## InGaBAlP4 (Pm), uniaxial strain ε = -3.6% along [001]
PBEsol results
average volume per atom: 18.7 Å³ per atom

## CdZn3S3Te (P3m1), uniaxial strain ε = +1.5% along [1-100]
Stillinger-Weber (force field) results
average volume per atom: 23.4 Å³ per atom

## stannite Cu2ZnSnS4, uniaxial strain ε = +2.25% along [100]
PET-OMat-S (machine-learned potential) results
average volume per atom: 20.4 Å³ per atom
measured: unstrained Cu2ZnSnS4 (I-4): volume = 20.02 Å³/atom (293 K, diffraction)

## indium gallium aluminum phosphide (InGaAl2P4) (Amm2)
PBEsol results
average volume per atom: 21.5 Å³ per atom

## indium aluminum phosphide (InAlP2) (P-4m2)
GFN1-xTB (tight binding) results
average volume per atom: 23.8 Å³ per atom

## Ti2MoZr6N3 (C2/m), -2% uniaxial strain along [010]
r2SCAN+rVV10 results
average volume per atom: 16.6 Å³ per atom

## TeSe3O (P1), -1% biaxial strain in the (010) plane
r2SCAN50 results
average volume per atom: 28.0 Å³ per atom

## GaAl3N3As (Cm)
HSE06 results
average volume per atom: 13.3 Å³ per atom

## beryllium zinc telluride (BeZn2Te3) (P3m1), 0.5 GPa
r2SCAN results
average volume per atom: 26.4 Å³ per atom

## gallium scandium aluminum nitride (GaSc2Al3N6) (P3m1)
r2SCAN results
average volume per atom: 9.5 Å³ per atom

## LuScS2F2 (Imma)
HSE06 results
average volume per atom: 14.6 Å³ per atom

## intermetallic Mo3Rh2Co (P-6m2), 4 GPa
PET-OMat-S (machine-learned potential) results
average volume per atom: 14.0 Å³ per atom

## intermetallic Mo2PtCo (Pmm2)
r2SCAN results
average volume per atom: 14.0 Å³ per atom

## CuAuMnGeSe4 (I-4)
PBEsol results
average volume per atom: 22.9 Å³ per atom

## BeZn3Se3Te (Pmm2)
PBEsol results
average volume per atom: 22.2 Å³ per atom

## gallium tantalum oxide (GaTaO4) (Cmmm)
optB88-vdW results
average volume per atom: 11.2 Å³ per atom

## NbAs (I41md), +1.2% biaxial strain in the (100) plane
HSE06 results
average volume per atom: 17.5 Å³ per atom
measured: unstrained NbAs (I41md): volume = 17.39 Å³/atom (diffraction)

## cobalt aluminum germanide (Co2Al2Ge) (P-3m1)
HISS results
average volume per atom: 12.8 Å³ per atom

## TiNb5 (Cmmm), at 7.5 GPa
HSE06 results
average volume per atom: 17.0 Å³ per atom

## Ba3SrAsSe2I (Pm)
PBEsol results
average volume per atom: 35.8 Å³ per atom

## intermetallic LaLuZrGa2 (I-4m2), 8 GPa
PET-OMat-S (machine-learned potential) results
average volume per atom: 22.4 Å³ per atom

## GeSiC (Imm2), uniaxial strain ε = +1.5% along [100]
PBEsol results
average volume per atom: 14.2 Å³ per atom

## sodium gallium oxide (NaGaO2) (I-42d)
LDA results
remark: doubtful: it relaxed to a cell whose proportions differ from the given one's by over 8%
average volume per atom: 12.4 Å³ per atom
measured: NaGaO2 (Pna21): volume = 13.12 Å³/atom (diffraction)

## Zr2PtPd (Amm2)
r2SCAN results
average volume per atom: 19.1 Å³ per atom